First-principles data

compound & symmetry & system & method & remark & result & measured \\
\hline
GeO2 & I-4m2, tetragonal & - & PBE & - & mass per unit volume 3.260 g/cm3; length of lattice vector a 9.127 Å; unit cell dimension c 5.119 Å & GeO2 (α): density 6.239 g/cm³ \\
Li2NbO6Ta & R3, rhombohedral & +0.75% (0001) biaxial strain & PBE & - & hole effective mass (harmonic mean over directions) 1.855 m_0; E(ε) − E(0) 1.024 meV/atom; mean biaxial stress (tension positive) 2.272 GPa & - \\
TaTe2 & P63/mmc, hexagonal & - & LDA & - & density of states within about 0.2 eV of the Fermi energy 0.951 states/eV per atom & - \\
Ga3O6Y & R3, rhombohedral & biaxially strained by -3% in the (0001) plane, cell otherwise fixed & HSE06@PBE & - & computed E_gap 4.80 eV & - \\
GeO6Si2 & C2, monoclinic & +0.8% [100] uniaxial strain & rigid-ion Morse (force field) & - & E(ε) − E(0) 0.144 meV/atom; uniaxial stress (tension positive) 0.463 GPa & - \\
Ga4As2NSb & Pm & - & LAK & doubtful: it includes the strain energy of another functional's geometry & heat of formation -0.23 eV/atom & - \\
HfSe8Sn2Zr & - & two-dimensional structure, uniaxial strain εyy = -1.2%, y in-plane and ⊥ shortest lattice vector & PBEsol & - & WF 5.79 eV & - \\
MgO4Sr3 & P4/mmm, tetragonal & - & PBEsol & - & bulk elastic modulus 96 GPa & - \\
Rh5Ti3 & Pbam, orthorhombic & +1.12% shear deformation between [100] and [001] & MACE-MPA-0 (machine-learned potential) & - & E(ε) − E(0) 0.509 meV/atom; tangential stress 0.995 GPa & - \\
C5Si3Ti2 & P3m1, trigonal & - & HSE06 & - & computed E_gap 1.99 eV & - \\
C3Fe17Sc2 & R-3m, rhombohedral & - & PET-OMat-S (machine-learned potential) & - & VRH shear modulus G 67.41 GPa; VRH Young's modulus 171.9 GPa; elastic stiffness constant C11 224.9 GPa; elastic stiffness constant C12 89.37 GPa; elastic stiffness constant C13 67.59 GPa; elastic stiffness constant C33 249.2 GPa & - \\
Ge2HfTi & Pmma, orthorhombic & -2.4% [001] uniaxial strain & PBE & - & V/N 17.7 A^3/atom & - \\
sulvanite Cu3NbS4 & P-43m & -1% uniaxial strain along [001] & LDA & - & effective mass of electrons 1.18 m_0 & - \\
Ge3N8Si3 & Imm2, orthorhombic & +0.75% (100) biaxial strain & PBE & - & V/N 9.4 A^3/atom & - \\
MoS2Se2W & P-6m2, hexagonal & - & r²SCAN+rVV10 & - & hole effective mass (harmonic mean over directions) 0.719 m_0 & - \\
FeSn & P6/mmm, hexagonal & at the lattice parameters of FeGe & LDA & - & density of states within about 0.2 eV of the Fermi energy 0.839 states/eV per atom; degree of spin polarisation around EF -66.82 %; largest on-site spin moment 1.231 Bohr magnetons & unstrained FeSn (hexagonal, P6/mmm): ordered moment 1.5 μB (for Fe, neutron diffraction) \\
AlIn2O6Sc & R3, rhombohedral & +3% [1-100] uniaxial strain & SevenNet-l3i5+D3(BJ) (machine-learned potential) & - & V/N 11.5 A^3/atom & - \\
Pd2Ag7Cu3Sn4 & Pm & -3.6% uniaxial strain along [001], other dimensions held & PBEsol & - & mean nearest-neighbor separation 2.741 Å; distance from palladium to the closest atom in its first coordination shell 2.725 Å; longest Pd–neighbour distance in the first coordination sphere 2.983 Å & - \\
HfO6Zn2Zr & P4/mmm, tetragonal & - & r²SCAN+rVV10 & - & computed E_gap 0.00 eV & - \\
MgO5Zn4 & I-4m2, tetragonal & at a pressure of 7.5 GPa & r²SCAN & - & effective mass of electrons 0.24 m_0 & - \\
TaTi3 & Fm-3m, cubic & - & MACE-MPA-0 (machine-learned potential) & - & heat of formation 0.08 eV/atom & - \\
Al4CuRu & Cmmm, orthorhombic & -1% (100) biaxial strain & LDA & - & V/N 13.5 A^3/atom & - \\
NiAs-type MnSe & P63/mmc, hexagonal & +3% (0001) biaxial strain & r²SCAN & - & magnetization M 0.00 Bohr magnetons per atom & - \\
Hf3NbS8 & Pm-3m, cubic & at a pressure of 4.5 GPa & r²SCAN & - & V/N 18.8 A^3/atom & - \\
AlGaTi2 & Pmm2, orthorhombic & - & LDA & - & longest Ti–neighbour distance in the first coordination sphere 2.804 Å & - \\
AlGa2N3 & Cc, monoclinic & - & PBE0@PBE & - & computed E_gap 4.24 eV & AlGa2N3 (alloy, P63mc): band gap 4.09 eV (film, photoluminescence peak) \\
Ca2MoO8W & I-4, tetragonal & - & PET-MAD-S 1.6 (machine-learned potential) & - & bulk elastic modulus 85 GPa & - \\
cotunnite-type BaCl2 & - & - & PET-OMat-S (machine-learned potential) & - & V/N 30.8 A^3/atom & volume 29.24 Å³/atom (diffraction) \\
AuScI4 & C2/m & - & PBE & doubtful: the gap is so narrow that the bands may be inverted & hole effective mass (harmonic mean over directions) 0.584 m_0 & - \\
AgAsSe2 & R-3m, rhombohedral & at a pressure of 1.5 GPa & r²SCAN & - & V/N 21.0 A^3/atom & AgAsSe2 (R-3m) at ambient pressure: volume 22.54 Å³/atom (diffraction) \\
B12KSi & P4/mmm, tetragonal & - & PBEsol & - & density of states within about 0.4 eV of the Fermi energy 0.130 states/eV per atom & - \\
SSe7W4 & P3m1, trigonal & - & PBE+D3(BJ) & - & length of lattice vector a 3.264 Å; unit cell dimension c 25.42 Å; mass per unit volume 9.349 g/cm3; mean nearest-neighbor separation 2.515 Å; distance from selenium to the closest atom in its first coordination shell 2.533 Å; longest Se–neighbour distance in the first coordination sphere 2.540 Å & - \\